{"compound": "hexagonal Sn2WS2", "space_group": "P-6m2, #187", "method": "r2SCAN", "RMS Fermi velocity vF,rms [10⁵ m/s]": 11.89, "ωp (E ∥ a) [eV]": 8.13, "ħω_p,b [eV]": 8.13, "plasma energy along the c direction [eV]": 1.37}
{"compound": "monoclinic PtAuTe4", "space_group": "P2/m, #10", "method": "r²SCAN+rVV10", "average interband ε2 from 800 to 2500 nm": 50.0, "volume-normalized absorption cross-section of a small spherical particle in water, averaged over λ = 700–1350 nm [μm² per μm³]": 3.3, "volume-normalized absorption cross-section of a small spherical particle in water, averaged over λ = 400–700 nm [μm² per μm³]": 15.7}
{"compound": "monoclinic lithium metavanadate", "space_group": "C2/c, #15", "system": "(110) facet", "method": "r2SCAN", "E_vac − E_VBM [eV]": 7.85}
{"compound": "orthorhombic NdGdO3", "space_group": "Pna2_1, #33", "method": "r2SCAN", "bulk modulus B [GPa]": 142}
{"compound": "HfZrTa2O9", "space_group": "C2/m", "method": "HSE06", "V/N [A^3/atom]": 14.2}
{"compound": "rhombohedral Co3PtGa5", "space_group": "R3m, #160", "method": "r2SCAN", "V/N [A^3/atom]": 13.5}
{"compound": "hexagonal La3ZnTiS7", "space_group": "P6_3, #173", "method": "r2SCAN", "E_form [eV atom⁻¹]": -2.04}
{"compound": "trigonal MgAs2O6", "space_group": "P-31m, #162", "system": "temperature: 300", "method": "r2SCAN", "r2SCAN-BTE phonon thermal conductivity at 300 K, maximised over all directions [W/m-K]": 24.78, "r2SCAN-BTE orientationally averaged lattice thermal conductivity at 300 K in the isotopically pure limit [W/m-K]": 19.82, "fractional four-phonon contribution to the inverse lifetime of heat-carrying phonons at 300 K from Boltzmann transport theory at the r2SCAN level [%]": 3.9, "phonon MFP at 50% of cumulative κL at 300 K from the Boltzmann transport equation with r2SCAN [nm]": 45.2, "aa component of the lattice thermal conductivity tensor at 300 K (BTE with r2SCAN force constants) [W/m-K]": 24.78, "phonon thermal conductivity along b at 300 K from r²SCAN Boltzmann transport calculations [W/m-K]": 24.78}
{"compound": "monoclinic Hg3MoO4", "space_group": "C2/c, #15", "method": "r²SCAN+rVV10", "static dielectric constant ε0": 18.6}
{"compound": "full-Heusler Li2TlBi", "method": "r2SCAN", "theoretical density [g/cm^3]": 7.75, "cohesion energy [eV atom⁻¹]": 2.30}
{"compound": "monoclinic Cu3Al", "space_group": "C2/m, #12", "system": "(001) facet", "method": "r2SCAN", "WF [eV]": 4.63}
{"compound": "monoclinic CsGaTe2", "space_group": "C2/c, #15", "method": "r²SCAN+rVV10", "E_form [eV atom⁻¹]": -0.87}
{"compound": "SnP2S6", "space_group": "R3", "method": "TASK", "calculated smallest vertical gap minus fundamental gap at the TASK level [eV]": 0.00}
{"compound": "monoclinic neodymium oxytungstate", "space_group": "C2/c, #15", "method": "r²SCAN+U", "V/N [A^3/atom]": 14.0, "lab value": "volume = 13.86 Å³/atom (diffraction)"}
{"compound": "trigonal HgPtTe2Cl2", "space_group": "P3_121, #152", "method": "r²SCAN+rVV10", "theoretical density [g/cm^3]": 7.37, "decomposition energy (negative if stable) [meV atom⁻¹]": 22}
{"compound": "trigonal Sc2HOS", "space_group": "P3m1, #156", "method": "r2SCAN", "E_form [eV atom⁻¹]": -2.26}